Crystal  Symmetry  Functional  Remark  Formation energy [eV per atom]  measured
Ba3Al3SiGe2H3  R3  PBE+D3(BJ)  doubtful: it includes the strain energy of another functional's geometry  -0.53  -
Au2AgIn  P3m1  DFT (PBEsol)  -  0.00  -
Ti2Li  P63/mmc  DFT-LDA  doubtful: it includes the strain energy of another functional's geometry  0.42  -
Ta2MoB6  R-3m  rSCAN  -  -0.54  -
Ru5Ir  R32  SevenNet-l3i5 (machine-learned potential)  -  -0.03  -
Ag3Pb  Pm-3m  PET-OMAD-S (machine-learned potential)  -  0.10  -
Ni2AgSi  Fm-3m  DFT (PBE)  doubtful: it includes the strain energy of another functional's geometry  -0.05  -
Ta2Mo2CN  I-4m2  DFT (PBE)  -  -0.44  -
Rb2Na  P-3m1  MACE-MPA-0 (machine-learned potential)  -  0.03  -
LaAgSb2  P4/nmm  r2SCAN meta-GGA  doubtful: it includes the strain energy of another functional's geometry  -0.84  -
GaAl2SbP2  P3m1  r2SCAN+rVV10  -  -0.41  -
CuAu-ordered InGaSb2  -  LAK  -  -0.30  -
Li4HCl3  Pm-3m  PET-OMAD-S (machine-learned potential)  -  -1.44  -
Li8I7Cl  Fm-3m  SevenNet-0 (machine-learned potential)  -  -1.36  -
Mo2ZrTiN4  P4mm  r2SCAN meta-GGA  -  -1.04  -
Mg2Zn  Fm-3m  PET-MAD-S 1.6 (machine-learned potential)  -  0.05  -
CuZn2O3  I4/mmm  DFT (PBEsol)  -  -1.07  -
YCu  Pm-3m  DFT (PBE)  -  -0.26  formation enthalpy = -39 kJ/mol
ScGaAlN3  I4mm  DFT-LDA  doubtful: it includes the strain energy of another functional's geometry  -1.39  -
AlBP2  P3m1  DFT (PBE)  -  -0.22  -
antiperovskite Ca3NBi  -  PET-OMAD-S (machine-learned potential)  -  -1.13  -
Ta3VC2  P3m1  r2SCAN meta-GGA  -  -0.66  -
Ag2Ga3  P-3m1  PET-OMat-S (machine-learned potential)  -  0.04  -